We ran hybrid DFT (HSE06) on NiC2O4 (P21/c) and found that its highest vibration at Γ, without the longitudinal shift, in HSE06 is 1694 cm⁻¹, its strength of the strongest infrared line in HSE06 is 2772 km/mol per formula unit, its strength per volume of all the infrared lines in HSE06 is 60.33 km/mol per Å³, its share of the strongest infrared line in the strength of all, in HSE06 is 65 % and its frequency of the strongest infrared line in HSE06 is 1663 cm⁻¹.
When Zn2SiS4 (I-42m, tetragonal) is calculated with hybrid DFT (HSE06), the highest vibration at Γ, without the longitudinal shift, in HSE06 is 538 cm⁻¹, the scattering efficiency of the strongest Raman line between 150 and 450 cm⁻¹ in HSE06 is 332.4 10⁻⁹ per cm and steradian, the scattering efficiency of all the Raman lines between 150 and 450 cm⁻¹, longitudinal ones aside, in HSE06 is 485.0 10⁻⁹ per cm and steradian, the share of the strongest Raman line between 150 and 450 cm⁻¹ in the spectrum's area, in HSE06 is 56 % and the strongest Raman line between 150 and 450 cm⁻¹ in HSE06 is 221 cm⁻¹.
When wittichenite (Cu3BiS3) is calculated with hybrid DFT (HSE06), the highest vibration at Γ, without the longitudinal shift, in HSE06 is 340 cm⁻¹, the scattering efficiency of the strongest Raman line between 150 and 450 cm⁻¹ in HSE06 is 4976.2 10⁻⁹ per cm and steradian, the scattering efficiency of all the Raman lines between 150 and 450 cm⁻¹, longitudinal ones aside, in HSE06 is 8893.3 10⁻⁹ per cm and steradian, the share of the strongest Raman line between 150 and 450 cm⁻¹ in the spectrum's area, in HSE06 is 42 % and the strongest Raman line between 150 and 450 cm⁻¹ in HSE06 is 314 cm⁻¹. When Cu3BiS3 (P212121) is measured, the highest zone-centre phonon is 331 cm⁻¹ (film, Raman).
We ran hybrid DFT (HSE06) on MnAs2O6 (P-31m, trigonal) and found that its highest vibration at Γ, without the longitudinal shift, in HSE06 is 761 cm⁻¹, its strength of the strongest infrared line in HSE06 is 2774 km/mol per formula unit, its strength per volume of all the infrared lines in HSE06 is 65.93 km/mol per Å³, its share of the strongest infrared line in the strength of all, in HSE06 is 45 % and its frequency of the strongest infrared line in HSE06 is 555 cm⁻¹.
We ran hybrid DFT (HSE06) on ULi2Cl6 (P-31m, trigonal) and found that its highest vibration at Γ, without the longitudinal shift, in HSE06 is 300 cm⁻¹, its strength of the strongest infrared line in HSE06 is 1642 km/mol per formula unit, its strength per volume of all the infrared lines in HSE06 is 13.70 km/mol per Å³, its share of the strongest infrared line in the strength of all, in HSE06 is 56 % and its frequency of the strongest infrared line in HSE06 is 169 cm⁻¹.
We ran hybrid DFT (HSE06) on Al7GaO12 (R-3, rhombohedral) and found that its highest vibration at Γ, without the longitudinal shift, in HSE06 is 806 cm⁻¹, its strength of the strongest infrared line in HSE06 is 4809 km/mol per formula unit, its strength per volume of all the infrared lines in HSE06 is 94.98 km/mol per Å³, its share of the strongest infrared line in the strength of all, in HSE06 is 29 % and its frequency of the strongest infrared line in HSE06 is 552 cm⁻¹.
When Na2HgSnS4 (I-4) is calculated with hybrid DFT (HSE06), the highest vibration at Γ, without the longitudinal shift, in HSE06 is 349 cm⁻¹, the scattering efficiency of the strongest Raman line above 50 cm⁻¹ in HSE06 is 315.2 10⁻⁹ per cm and steradian, the scattering efficiency of all the Raman lines above 50 cm⁻¹, longitudinal ones aside, in HSE06 is 1169.1 10⁻⁹ per cm and steradian, the share of the strongest Raman line in the spectrum's area, in HSE06 is 27 % and the frequency of the strongest Raman line in HSE06 is 349 cm⁻¹.
We ran HSE06+D3 on IrPTe (Pbca, orthorhombic) and found that its highest vibration at Γ, without the longitudinal shift, in HSE06 is 444 cm⁻¹, its scattering efficiency of the strongest Raman line above 50 cm⁻¹ in HSE06 is 3290.0 10⁻⁹ per cm and steradian, its share of the strongest Raman line in the spectrum's area, in HSE06 is 22 % and its scattering efficiency of all the Raman lines above 50 cm⁻¹, longitudinal ones aside, in HSE06 is 14931.7 10⁻⁹ per cm and steradian.
We ran HSE06+D3 on ordered In0.5Ga0.5N (I-42d, tetragonal) and found that its highest vibration at Γ, without the longitudinal shift, in HSE06 is 682 cm⁻¹, its scattering efficiency of the strongest Raman line above 50 cm⁻¹ in HSE06 is 142.1 10⁻⁹ per cm and steradian, its share of the strongest Raman line in the spectrum's area, in HSE06 is 41 % and its scattering efficiency of all the Raman lines above 50 cm⁻¹, longitudinal ones aside, in HSE06 is 349.7 10⁻⁹ per cm and steradian.
We ran hybrid DFT (HSE06) on spinel Cr2CdO4 (Fd-3m, cubic) and found that its highest vibration at Γ, without the longitudinal shift, in HSE06 is 704 cm⁻¹, its strength of the strongest infrared line in HSE06 is 3073 km/mol per formula unit, its strength per volume of all the infrared lines in HSE06 is 59.22 km/mol per Å³, its share of the strongest infrared line in the strength of all, in HSE06 is 65 % and its frequency of the strongest infrared line in HSE06 is 457 cm⁻¹. Experimentally, Cr2CdO4 (Fd-3m) has a highest zone-centre phonon of 647 cm⁻¹ (cubic spinel, single crystal, 290 K, Raman scattering).
When tetragonal LaVO4 (I41/amd) is calculated with hybrid DFT (HSE06), the highest vibration at Γ, without the longitudinal shift, in HSE06 is 909 cm⁻¹, the strength of the strongest infrared line in HSE06 is 2900 km/mol per formula unit, the strength per volume of all the infrared lines in HSE06 is 67.77 km/mol per Å³, the share of the strongest infrared line in the strength of all, in HSE06 is 47 % and the frequency of the strongest infrared line in HSE06 is 783 cm⁻¹. As measured, LaVO4 (monazite, P21/c) has a highest zone-centre phonon of 881 cm⁻¹ (infrared).
When TiIn2F6 (P-3m1, trigonal) is calculated with HSE06+D3, the highest vibration at Γ, without the longitudinal shift, in HSE06 is 629 cm⁻¹.